{"compound": "indium tantalum oxide (InTaO₃)", "space_group": "P4mm", "system": "spin polarization neglected", "method": "r2SCANh", "computed Eg (direct) [eV]": 2.52, "ρ [g/cm^3]": 7.28}
{"compound": "intermetallic LaScPd₂Bi₂", "space_group": "R3m", "method": "r2SCAN meta-GGA", "computed Eg (direct) [eV]": 0.48}
{"compound": "Rb₂Tl₂PdSn₂Te₉", "space_group": "Fmmm", "method": "HSE06 hybrid DFT", "computed Eg (direct) [eV]": 0.95, "computed electronic band gap Eg with SOC included [eV]": 0.46}
{"compound": "AlSi₂ON₃", "space_group": "P2₁/m", "expt.": "AlSi2ON3 (beta-sialon, P63/m): band gap 6.2 eV (ceramic)", "method": "r2SCAN meta-GGA", "computed Eg (direct) [eV]": 4.32}
{"compound": "zirconium chloride (ZrCl₂)", "space_group": "P6₃/mmc", "method": "HSE06 hybrid DFT", "computed Eg (direct) [eV]": 2.00}
{"compound": "cadmium zinc oxide (Cd₂ZnO₃)", "space_group": "Cmc2₁", "method": "HSE06+D3", "computed Eg (direct) [eV]": 1.44, "ρ [g/cm^3]": 6.55, "energy above the convex hull of competing phases [meV/atom]": 57}
{"compound": "LiBe₅NOF₁₂", "space_group": "Cm", "method": "HSE06+D3", "computed Eg (direct) [eV]": 4.69, "ρ [g/cm^3]": 1.56, "energy above the convex hull of competing phases [meV/atom]": 37}
{"compound": "bismuth cadmium iodide (BiCdI₂)", "space_group": "P3̄m1", "method": "HSE06 hybrid DFT", "computed Eg (direct) [eV]": 0.66}